According to DFT (PBEsol), monoclinic PdPtGeSi [Pm, monoclinic] (+0.5% biaxial strain in the (001) plane) has a near-Fermi-level density of states (DOS, window half-width ≈ 0.2 eV) of 0.249 states/eV per atom, a strain-induced change in total energy of 0.422 meV per atom and a ⟨σ$_{∥}$⟩ (tension positive) of 1.088 GPa.
According to HSE06@PBE, Ga7AlN8 [Cm] has a calculated bandgap of 3.22 eV.
At the MACE-MPA-0 (machine-learned potential) level, Ge2Al2O5 [P-3m1] (remark: doubtful: it includes the strain energy of another functional's geometry) shows a formation energy of -1.91 eV atom⁻¹.
At the SevenNet-0 (machine-learned potential) level, HfZrN2 [C2] shows a minimum optical phonon frequency ω$_{min}$ at the Γ point (imaginary modes negative) of 58.19 1/cm.
According to PBE+U, monoclinic ordered Na$_{1.5}$Li$_{0.5}$VO$_{3}$ [C2/c, monoclinic] has a lattice constant a of 5.296 Å, a lattice parameter b of 9.337 Å, a c of 10.68 Å and an interaxial angle β in the conventional cell of 100.0 °.
At the revPBE level, tetragonal ordered Ba$_{0.5}$Sr$_{0.5}$TiO$_{3}$ [P4/mmm, tetragonal] shows an atomic volume of 12.8 Å³ per atom.
According to DFT (PBEsol), tetragonal Ga$_{2}$S$_{2}$Te [I4$_{1}$md, tetragonal] (at 4 GPa) (remark: without LO-TO splitting) has a highest phonon wavenumber at q = 0 (without LO–TO splitting) of 419 1/cm.
At the DFT (r2SCAN) level, monoclinic Ga$_{6}$PNAs$_{3}$Sb [Cm, monoclinic] shows a near-Fermi-level density of states (DOS, window half-width ≈ 0.4 eV) of 0.066 states/eV per atom.
According to DFT (PBEsol), trigonal CaMg$_{2}$PBi [P3m1, trigonal] (remark: without LO-TO splitting) has a highest phonon wavenumber at q = 0 (without LO–TO splitting) of 292 1/cm.
According to LDA (VWN), orthorhombic SiGe$_{2}$ [Pnnm, orthorhombic] has a near-Fermi-level density of states (DOS, window half-width ≈ 0.2 eV) of 0.344 states/eV per atom.
At the r2SCAN+D3(BJ) level, Sb4SeS [P-3m1] (remark: doubtful) shows a near-Fermi-level density of states (DOS, window half-width ≈ 0.4 eV) of 0.411 states/eV per atom.
According to PET-MAD-S 1.6 (machine-learned potential), NbP [P-6m2] has a Hill shear modulus of 112.7 GPa, a polycrystalline Young's modulus (Hill) of 276.7 GPa, a c$_{11}$ of 262.8 GPa, a c$_{12}$ of 96.05 GPa, a c$_{13}$ of 119.6 GPa and a c$_{33}$ of 345.3 GPa.
According to rev-vdW-DF2, orthorhombic SnBr$_{2}$ [Pnma, orthorhombic] (-3.6% biaxial strain in the (001) plane) has an atomic volume of 30.3 Å³ per atom.
At the SCAN level, a sheet of Bi2Te2Se (+0.8% biaxial strain in its plane) (remark: doubtful: the k-points may have missed a band edge, or a crossing of bands) shows an E$_{vac}$ − E$_{VBM}$ of 5.58 eV.
According to DFT (PBEsol), MoW2 [Fmmm] (on the lattice of TaW2) has a near-Fermi-level density of states (DOS, window half-width ≈ 0.2 eV) of 0.502 states/eV per atom, a ⟨v$_{F}$⟩ of 7.503 10⁵ m/s, a Drude ħω_p (rms average over x, y and z) of 7.389 eV and a direction-averaged resistivity scaling figure of merit (ρ$_{0λ}$) of 7.931 10⁻¹⁶ Ω m².
According to SevenNet-0+D3(BJ) (machine-learned potential), alpha-K$_{2}$CO$_{3}$ [P6$_{3}$/mmc, hexagonal] has an atomic volume of 16.5 Å³ per atom. In the lab, K2CO3 (P21/c) shows a volume of 15.66 Å³/atom (diffraction).